Simulation summary

[LDA] ScIn3O6 [R3], +1% uniaxial strain along [11-20]: lattice parameter along the a axis = 5.415 Å, lattice constant c = 14.31 Å, ρ = 6.609 g/cm3, ⟨dNN⟩ = 2.087 Å, d_min(O–first shell) = 2.050 Å, longest O–neighbour distance in the first coordination sphere = 2.262 Å
[PBEsol] PbInTe2 [P4/mmm, no. 123]: formation enthalpy = -0.29 eV per atom
[PBEsol] MgKCsTe2 [P-4m2, no. 115]: VRH shear modulus G = 6.77 GPa, Hill-averaged Young's modulus = 18.29 GPa, elastic stiffness c11 = 29.19 GPa, elastic stiffness c12 = 14.69 GPa, elastic stiffness c13 = 15.11 GPa
[SCAN] defect antifluorite CoLi6O4: electron effective mass m* = 2.57 m₀
[MACE-MPA-0 (machine-learned potential)] InBP2 [P3m1, no. 156]: mean atomic volume = 18.3 Å3/atom
[PET-OMat-S (machine-learned potential)] GeSi3O8 [Immm, no. 71], +3% biaxial strain in the (010) plane, other dimensions held: E_strain = 31.81 meV/atom, average of the two in-plane principal stresses (tension taken as positive) = 18.51 GPa
[PBEsol] SnFeF4 [Cmmm, no. 65] (remark: doubtful: it includes the strain energy of another functional's geometry): formation enthalpy = -1.94 eV per atom
[WC] Ti2CaBaO6 [Imm2, no. 44] (remark: doubtful: it includes the strain energy of another functional's geometry): formation enthalpy = -3.18 eV per atom
[PBE0@PBE] InGaSSe [Pm], +0.75% uniaxial strain along [100]: theoretical lowest direct band-gap energy E_dir = 2.040 eV
[WC] PdCoFe2B2 [Cm, no. 8] (remark: doubtful: it includes the strain energy of another functional's geometry): formation enthalpy = -0.19 eV per atom
[HSE06@PBE] BaPb2C2O6F2 [R-3m], -2.25% biaxial strain in the (10-10) plane: theoretical band gap = 5.17 eV
[PBE0@PBE] GeSiO4 [I-4, no. 82], -2% uniaxial strain along [100]: theoretical band gap = 7.32 eV
[PBE] Sn5RhFe2Er2 [Ibam, no. 72]: lattice parameter along the a axis = 10.20 Å, unit-cell edge length b = 13.21 Å, lattice constant c = 6.185 Å
[r2SCAN+rVV10] Mo3WSeTe7 [P3m1, no. 156], -0.75% biaxial strain in the (0001) plane: mean atomic volume = 24.7 Å3/atom
[LDA] PbHgSTe [R3m, no. 160], on the lattice of CdPbSTe: theoretical band gap = 0.00 eV
[PBE+D3(BJ)] WTaS4 [P-6m2, no. 187], +1% biaxial strain in the (0001) plane: lattice parameter along the a axis = 3.261 Å, lattice constant c = 12.01 Å, ρ = 7.406 g/cm3, ⟨dNN⟩ = 2.443 Å, d_min(Ta–first shell) = 2.458 Å, longest Ta–neighbour distance in the first coordination sphere = 2.458 Å
[SevenNet-0 (machine-learned potential)] ZnAuMn2 [P4/mmm, no. 123], +0.75% uniaxial strain along [110] (remark: not the ground state): E_strain = 0.225 meV/atom, uniaxial stress σ (positive in tension) = 0.608 GPa
[PBE] TiHfPb2O6 [P4/mmm, no. 123]: hole effective mass mh* harmonically averaged over directions = 0.470 m₀
[GFN1-xTB (tight binding)] 2H-WSe2, at 6 GPa: lowest zone-centre optic mode frequency (negative when imaginary) = 39.78 1/cm
[PET-MAD-S 1.6 (machine-learned potential)] HfVRe [Imma]: VRH shear modulus G = 62.40 GPa, Hill-averaged Young's modulus = 167.6 GPa, Poisson's ratio νH in the Hill approximation = 0.343, polycrystalline longitudinal sound velocity = 4.327 km s⁻¹, S-wave velocity of the polycrystalline material = 2.117 km s⁻¹, Debye temperature ΘD from the average sound velocity = 277.9 K
[r2SCAN] Pb2BiVO6 [P4/mmm], at 6 GPa (remark: not the ground state; doubtful): DOS at the Fermi level = 0.111 states/eV per atom
[PBE+D3(BJ)] Zn2NCl [P3m1], +2% biaxial strain in the (0001) plane: lowest zone-centre optic mode frequency (negative when imaginary) = 71.12 1/cm
[r2SCAN+rVV10+SOC] LiAsF6 [R-3, no. 148]: electron effective mass m* = 0.93 m₀
[PBEsol] MoW [Pmm2, no. 25]: density of states N(E) averaged over approximately EF ± 0.2 eV = 0.545 states/eV per atom
[SevenNet-0 (machine-learned potential)] Cu2FeSiTe4 [Fmm2], +0.8% biaxial strain in the (001) plane: mean atomic volume = 27.0 Å3/atom
[HSE06@PBE] InSe, sheet, -0.8% uniaxial strain in its plane, at right angles to a shortest lattice vector: theoretical band gap = 2.06 eV
[r2SCAN+rVV10] Cr2SbTe [P-6m2, no. 187], +1.2% biaxial strain in the (0001) plane: total magnetic moment per atom = 1.76 μB/atom
[MACE-MPA-0 (machine-learned potential)] RuSi [P213, no. 198], on the lattice of FeSi: lowest zone-centre optic mode frequency (negative when imaginary) = 207.3 1/cm
[PBE] hexagonal-diamond Ge [P63/mmc]: mean atomic volume = 23.9 Å3/atom [expt.: Ge (Fd-3m): volume 22.63 Å³/atom (298 K, diffraction)]
[PBEsol] Na2Mn3NbO8 [R-3m] (remark: not the ground state): ρ = 4.364 g/cm3, ⟨dNN⟩ = 2.017 Å, lattice parameter along the a axis = 6.142 Å, lattice constant c = 15.08 Å, mean distance between the niobium site and the 6 closest atoms = 2.003 Å
[PBE] LiNbO3-type TiZnO3 [R3c, no. 161], +1% uniaxial strain along [1-100]: lattice parameter along the a axis = 5.173 Å, lattice constant c = 13.91 Å, ρ = 5.019 g/cm3, ⟨dNN⟩ = 1.901 Å, d_min(Ti–first shell) = 1.863 Å, longest Ti–neighbour distance in the first coordination sphere = 1.877 Å [expt.: unstrained TiZnO3 (R3c): a = 5.095, c = 13.718 Å (powder X-ray diffraction); unstrained TiZnO3 (R-3): density 5.12 g/cm³ (298 K)]
[PW91] high-temperature clinoenstatite (MgSiO3), +3% biaxial strain in the (001) plane: E_strain = 9.141 meV/atom, average of the two in-plane principal stresses (tension taken as positive) = 4.526 GPa